CoCuGe (P4/nmm) was studied in r2SCAN, where its volume equals 12.8 Å³ per atom.

Ga3 Pt2 (No. 164) was studied in r2SCAN, where its volume equals 16.4 Å³ per atom. When it is measured, the volume is 15.95 Å³/atom (diffraction).

F2 O1 Ta1 (No. 12) was studied in HSE06+D3, where its volume equals 13.0 Å³ per atom.

Ac1 Ga1 Ir1 Sn2 (No. 129) was studied in BEEF-vdW, where its volume equals 25.1 Å³ per atom.

Co1 Fe1 Ti1 (No. 74) was studied in r2SCAN, where its volume equals 12.9 Å³ per atom.

Within r2SCAN, alpha-MgH₂ is found to have a volume of 10.1 Å³ per atom. Measurements on it find a volume of 10.27 Å³/atom (diffraction).

Within r2SCAN, Th2N2SeBr (Cmce) is found to have a volume of 21.0 Å³ per atom.

Ca2 Cd2 Cu1 P3 (No. 194) was studied in r2SCAN+rVV10, where its volume equals 20.5 Å³ per atom.

Cd1 Cl4 Li2 (No. 74) was studied in r2SCAN, where its volume equals 21.5 Å³ per atom.

Within r2SCAN+rVV10, BaSrCdTe3 (Pnma) is found to have a volume of 35.9 Å³ per atom.

Within HSE06, Ba3 Mg2 O12 Sr1 Te2 (No. 160) is found to have a volume of 13.2 Å³ per atom.

Within r2SCAN, Cl1 O1 Sc1 (No. 59) is found to have a volume of 19.2 Å³ per atom.

Within r2SCAN+rVV10, Bi2ThO4S (R-3m) is found to have a volume of 16.9 Å³ per atom.

I5 In3 Sn1 (No. 164) was studied in r2SCAN+rVV10, where its volume equals 41.4 Å³ per atom.

Nd1 O4 P1 (No. 21) was studied in PBEsol, where its volume equals 14.4 Å³ per atom. Experiment gives Nd1 O4 P1 (P21/c) a volume of 12.14 Å³/atom (diffraction).

Within r2SCAN, Ca1 Cu4 La1 (No. 191) is found to have a volume of 20.1 Å³ per atom.

Within r2SCAN+rVV10, F6 In1 Sc1 (No. 13) is found to have a volume of 13.9 Å³ per atom.

Within r2SCAN+rVV10, Hg2CdZnS4 (P-4m2) is found to have a volume of 23.8 Å³ per atom.

Cl4 Ho1 Na1 (No. 13) was studied in r2SCAN+rVV10, where its volume equals 26.2 Å³ per atom.

Co1 Dy1 Si3 (No. 187) was studied in r2SCAN, where its volume equals 15.7 Å³ per atom.

LaPt2In (P63/mmc) was studied in r2SCAN, where its volume equals 22.0 Å³ per atom.

O2 Rb1 Sm1 (No. 166) was studied in r2SCAN, where its volume equals 18.2 Å³ per atom. Measurements on it find a volume of 18.23 Å³/atom (diffraction).

Ba5 Nb2 O15 Ta2 (No. 164) was studied in r2SCAN, where its volume equals 14.4 Å³ per atom.

Within r2SCAN+rVV10, Cd3 Cl16 Hg1 Li8 (No. 10) is found to have a volume of 20.9 Å³ per atom.